Simulation summary

[r2SCAN] cubic TiPdZn2 (space group F-43m): V/N = 14 Å^3/atom
[r2SCAN] orthorhombic NiCu3O6 (space group Cmmm): length of lattice vector a = 7.140 angstrom, unit-cell parameter b = 9.493 angstrom, unit-cell parameter c = 2.876 angstrom
[r2SCAN] Ir2Ni3Cu3Al8 (space group P4mm), Ag substituting for Cu (next to 8 Al, 1 Cu and 5 Ir), 1 in 6: mean density of states in a window of roughly ±0.4 eV centred on EF = 0.331 states/eV per atom
[MACE-MPA-0 (machine-learned potential)] cubic Ba2SnBiO6 (space group Fm-3m): polycrystalline longitudinal sound velocity = 5.281 km/s, aggregate shear-wave velocity VS = 3.030 km/s, Debye characteristic temperature from elastic data = 397.6 K
[PBEsol] rhombohedral InAlSb2 (space group R3m), -1% biaxial strain in the (0001) plane ({111} of the parent cubic lattice): length of lattice vector a = 4.440 angstrom, unit-cell parameter c = 22.09 angstrom
[PBEsol] W5Mo4 (space group I4/mmm), (101) surface, 11.9 Å film: work function Φ = 4.1 eV
[r2SCAN] tetragonal ScHf3Ir12 (space group P4/mmm), neutral He_i, 32-atom cell, chemical potentials of the pure elements: ΔEf = 4.3 eV
[HSEsol] orthorhombic LaInAl (space group Pnma), neutral V_In, 24 atoms/cell: mean density of states in a window of roughly ±0.4 eV centred on EF = 0.562 states/eV per atom
[HISS] orthorhombic Ni5Al3 (space group Cmmm): mean density of states in a window of roughly ±0.4 eV centred on EF = 0.297 states/eV per atom
[r2SCAN+SOC] monoclinic Hg3Zn5Te8 (space group Cm), Cu_Zn (site 3 of 4), 1/10 substitution (remark: doubtful: it includes the strain energy of another functional's geometry): substitution energy = 1.0 eV
[PBEsol] tetragonal FeBi2 (space group I4/mcm), (101) surface, d_slab = 4.4 Å: mean density of states in a window of roughly ±0.2 eV centred on EF = 0.936 states/eV per atom, DOS spin polarization near EF = -36.29 %
[LDA] cubic MgZr3N (space group Pm-3m): mean density of states in a window of roughly ±0.4 eV centred on EF = 0.570 states/eV per atom
[LDA] InMnTiS3 (space group Cmcm), neutral Mn-on-Ti antisite, 36-atom cell (remark: not the ground state): mean density of states in a window of roughly ±0.4 eV centred on EF = 0.477 states/eV per atom, DOS spin polarization near EF = -34.43 %, net spin magnetic moment per cell = 28.62 μB, maximum local spin moment = 4.436 μB
[PBEsol] tetragonal InCu2Ga (space group P4/mmm): mean density of states in a window of roughly ±0.4 eV centred on EF = 0.318 states/eV per atom
[HSE06] monoclinic CsSnCl3, (001) surface, d_slab = 7.7 Å: ionisation energy = 6.2 eV; vs experiment: CsSnCl3 (Pm-3m): ionisation energy = 6.44 eV (film, UPS aligned with DFT DOS)
[HSE06] rhombohedral K3TaSeTe3 (space group R3m), neutral Te_Ta, 32 atoms/cell (remark: doubtful): calculated HOMO-LUMO energy gap ΔEHL = 0.577 eV
[HSE06] tetragonal NiAu2In (space group I4/mmm), (100) surface, d_slab = 4.0 Å: mean density of states in a window of roughly ±0.2 eV centred on EF = 0.444 states/eV per atom
[HSE06] tetragonal V5GaAl2 (space group I4/mmm), (100) surface, d_slab = 7.3 Å: calculated band-gap energy = 0.0 eV
[HSEsol] trigonal CdCo2F6 (space group P-31m), (10-10) surface, d_slab = 4.5 Å: maximum local spin moment = 2.614 μB
[HSE06] rhombohedral PbBi2Po4 (space group R-3m), 2D sheet, layer count 1 (remark: doubtful: it includes the strain energy of another functional's geometry): formation energy per atom = -0.2 eV per atom
[SevenNet-0 (machine-learned potential)] monoclinic LaCuO3 (space group P21/c), (100) surface, d_slab = 12.8 Å: specific surface energy = 0.6 J/m²
[TASK] EuMoO4 (space group C2/c), S substituting for O, 1 in 16: calculated HOMO-LUMO energy gap ΔEHL = 0.038 eV
[HSE06] hexagonal SnGe (space group P-6m2), neutral V_Sn (site 2 of 3), 36 atoms/cell: calculated HOMO-LUMO energy gap ΔEHL = 0.000 eV, net spin magnetic moment per cell = 0.000 μB, maximum local spin moment = 0.000 μB
[PBEsol] CaRuBN (space group P4/nmm), Ir substituting for Ru, 12.5% Ir: mean density of states in a window of roughly ±0.4 eV centred on EF = 0.500 states/eV per atom